{"compound": "Rh₇Au", "space_group": "Fm3̄m, no. 225", "method": "MS-PBEl", "volume [Å³ per atom]": 14.1}
{"compound": "B1 table salt", "system": "(110) plane strained biaxially by +0.75%", "method": "GGA-PBEsol", "remark": "without LO-TO splitting", "top zone-centre optical mode [cm-1]": 167, "observed": "NaCl (Fm-3m): highest zone-centre phonon = 164 cm⁻¹ (film, far-infrared transmission)"}
{"compound": "Ag₄CuAuBi₂Te₈", "space_group": "I4̄m2, no. 119", "system": "cell parameters taken from Ag₄CuAuV₂Te₈", "method": "r²SCAN", "average nearest-neighbor distance ⟨d_NN⟩ [Å]": 2.822, "mean bond length between the Bi site and its 4 nearest neighbours [Å]": 3.016}
{"compound": "CaCdPH", "space_group": "P6₃mc, no. 186", "system": "cell parameters taken from CaMgPH", "method": "WC", "calculated band gap [eV]": 1.04}